First-principles data

| Crystal | Space group | Case | Method | Remark | Formation energy [eV per atom] | experiment |
|---|---|---|---|---|---|---|
| BaSrHf₂O₆ | Amm2 | - | r²SCAN | - | -3.64 | - |
| PtNi₂RuAl₂ | P4mm | - | GGA-PBE | - | -0.42 | - |
| GaAlBAs₃ | P6₃mc | - | PBE+D3(BJ) | - | 0.17 | - |
| ScTaAl2As2 | F222 | - | PET-OMAD-S (machine-learned potential) | - | -0.46 | - |
| Cu₂ZnSiO₄ | P-3m1 | - | GGA-PBE | - | -0.99 | - |
| Cd₄SSeTe₂ | Pm | - | GGA-PBE | - | -0.51 | - |
| NaNbOH₃ | P-1 | - | GGA-PBEsol | doubtful: it includes the strain energy of another functional's geometry | -0.69 | - |
| CaZn2O3 | P3m1 | - | r²SCAN | - | -2.04 | - |
| Na₂Ag₈Te₃Se₃ | Pmm2 | - | GGA-PBEsol | - | -0.20 | - |
| RhNiAl₂ | P4/mmm | - | r²SCAN | doubtful: it includes the strain energy of another functional's geometry | -0.88 | - |
| LaYAl2O6 | P4/mmm | - | LDA | doubtful: it includes the strain energy of another functional's geometry | -3.62 | - |
| SrCo₃P | P4/nmm | - | GGA-PBE | - | -0.20 | - |
| ε-Ti₂N | - | - | LDA | - | -1.65 | formation enthalpy = -397.4 kJ/mol (handbook value quoted as experimental) |
| LiBaScTeO₆ | F-43m | - | GGA-PBE | doubtful | -1.92 | - |
| NiTi2S2Se2 | C2/m | - | SevenNet-0 (machine-learned potential) | - | -1.07 | - |
| Ba₂SnTiSe₆ | Pmm2 | - | PET-MAD-S 1.6 (machine-learned potential) | - | -1.40 | - |
| Al₄PSb₃ | Pmm2 | - | LDA | doubtful: it includes the strain energy of another functional's geometry | -0.24 | - |
| MoReS₃Se | P3m1 | - | PBE+D3(BJ) | - | -0.61 | - |
| WMoSe6 | P4mm | - | rSCAN | doubtful: it includes the strain energy of another functional's geometry | 0.08 | - |
| Pb₂Ti₂Te₅ | P-3m1 | - | r2SCAN+rVV10 | doubtful: it includes the strain energy of another functional's geometry | -0.58 | - |
| Sr3SiS | P3m1 | - | MACE-MPA-0 (machine-learned potential) | - | -0.76 | - |
| CoGa3 | P42/mnm | - | WC | doubtful: it includes the strain energy of another functional's geometry | -0.26 | formation enthalpy = -118 kJ/mol (give or take 0.023, by high-temperature direct synthesis calorimetry) |
| CuIn | P3m1 | - | r2SCAN+D3(BJ) | doubtful: it includes the strain energy of another functional's geometry | 0.25 | - |
| TiPtS₂Se₂ | P3m1 | - | PBE+D3(BJ) | - | -0.80 | - |
| GaAlB2N4 | P1 | P1 order with 58% unlike pairs | PET-MAD-S 1.6 (machine-learned potential) | - | -0.97 | - |
| Sn₂GeSi₅ | Cmm2 | - | GGA-PBEsol | - | 0.11 | - |
| NiCrP | P-62m | - | PET-OMat-S (machine-learned potential) | - | -0.34 | - |
| Cd₇HgS₈ | Cm | - | GGA-PBEsol | - | -0.56 | - |
| MnFeAl₄O₈ | I-4m2 | - | PBE+U | - | -2.98 | - |
| LaIn₂Sn | P4/mmm | - | TPSS | doubtful: it includes the strain energy of another functional's geometry | -0.58 | - |
| Ga₂InBAs₄ | Pm | - | GGA-PBEsol | - | -0.05 | - |
| Y₄HfZrSi₂O₁₄ | Cm | - | LDA | - | -3.66 | - |